DFT results

formula, space group, case, functional, remark, volume per atom [Å^3/atom], experiment
LaRu₄Sb₁₂, Im3̄, -, PET-OMat-S (machine-learned potential), -, 24, -
zinc-blende beryllium sulfide, -, -, SevenNet-0 (machine-learned potential), -, 14, -
Ag2ZnSi2, C2/m, -, GGA-PBEsol, -, 17, -
Cd₂RhAl₃, R3̄m, pressurized to 10 GPa, r²SCAN, -, 16, -
alpha-yttrium disilicate, -, -0.5% uniaxial deformation along [001], GGA-PBEsol, -, 12, unstrained Y2Si2O7 (P-1): volume = 11.89 Å³/atom (diffraction)
In₂Ga₂AsSb₃, P3m1, -, r²SCAN, -, 31, -
Mn₁₆SnGe, C2/m, -, PET-OMat-S (machine-learned potential), -, 12, -
Ta2SnSe4, Imm2, -, PET-OMat-S (machine-learned potential), -, 24, -
Pt₂Si₃, P6₃/mmc, ε_biax = +3% in the (101̄0) plane, r²SCAN, -, 16, -
C2H6Hg2O6Te2, C2/c, at 6 GPa, HSE06+D3, -, 10, -
TlLi₂BiCl₆, R3̄, pressurized to 0.5 GPa, r²SCAN, -, 28, -
La₂Ta₂C₃, C2/m, -, GGA-PBEsol, -, 17, -
Hf4SnS4Se6, P3m1, -, r2SCAN+rVV10, -, 24, -
rock-salt vanadium nitride, -, pressurized to 12 GPa, GGA-PBEsol, -, 8, VN (Fm-3m) at ambient pressure: volume = 8.79 Å³/atom (diffraction)
zircon-type LuCrO₄, -, magnetic ordering: ferromagnetic, GGA-PBEsol, -, 13, LuCrO4 (I41/amd): volume = 12.71 Å³/atom (diffraction)
In₂AlSb₃, Cmcm, -, r²SCAN, doubtful: it relaxed to a cell whose proportions differ from the given one's by over 8%, 27, -
Rh₄Ni₂In₂BC, I4/mmm, -, PET-OMat-S (machine-learned potential), -, 13, -
Ag₂POF₅, Imm2, -, r²SCAN, -, 16, -
LaMnAl₆, P4/mmm, "AFM, alternating (100) planes", GGA-PBEsol, -, 19, -
Sc4In3N7, I4/mmm, at 12 GPa, mBEEF, -, 11, -
In₂VAsO₈, I4̄, -, GGA-PBEsol, -, 11, -
CdHg₃S₄, Amm2, -, PET-OMAD-S (machine-learned potential), -, 25, -
BaSrP₂O₆, Cm, -, r²SCAN, -, 16, -
Ag₂GeSSe₂, Cmc2₁, ε_biax = +2.4% in the (001) plane, r²SCAN, -, 25, -